Simulation summary

Within DFT (LDA), ThCr2Si2-type BaPd2As2 (I4/mmm, No. 139) is found to have a volume of 20.1 Å³/atom.
Within DFT-r2SCAN, orthorhombic PtGe3Ni2Si3 (Amm2, No. 38) (at 16 GPa) is found to have a volume of 13.3 Å³/atom.
Within DFT-PBEsol, orthorhombic In4BP4Sb (Imm2, No. 44) is found to have a volume of 23.6 Å³/atom.
In the lab, C18H24N2O4 (P-1) shows a volume of 9.02 Å³/atom (93 K, diffraction). C18H24N2O4 (P-1) was studied in r²SCAN+D3(BJ), where its volume equals 8.5 Å³/atom.
Within PET-OMAD-S (machine-learned potential), SrMoWS6 (C2/c) is found to have a volume of 23.0 Å³/atom.
monoclinic Ge3Sn3Si2 (Cm, No. 8) (+1.5% biaxial strain in the (001) plane) was studied in GFN1-xTB (tight binding), where its volume equals 26.7 Å³/atom.
Within DFT-PBEsol, spinel ZnTi2O4 (+1% biaxial strain in the (111) plane) is found to have a volume of 10.7 Å³/atom.
Within rigid-ion Morse (force field), orthorhombic Sr2Al2O5 (strontium aluminum oxide) (Immm, No. 71) (remark: doubtful: it relaxed to a cell whose proportions differ from the given one's by over 8%) is found to have a volume of 19.3 Å³/atom.
Within PET-OMat-S (machine-learned potential), tetragonal InSc4N5 (indium scandium nitride) (I4/m, No. 87) (-1.5% biaxial strain in the (001) plane) is found to have a volume of 11.6 Å³/atom.
tetragonal Sc2GaAlN4 (scandium gallium aluminum nitride) (I-4, No. 82) was studied in MACE-MPA-0 (machine-learned potential), where its volume equals 12.8 Å³/atom.
monoclinic Li4CdN2 (lithium cadmium nitride) (C2/m, No. 12) was studied in DFT-r2SCAN, where its volume equals 11.0 Å³/atom.
tetragonal Mn3AuN (manganese gold nitride) (P-4m2, No. 115) (+1.5% biaxial strain in the (110) plane) was studied in DFT-r2SCAN, where its volume equals 13.4 Å³/atom.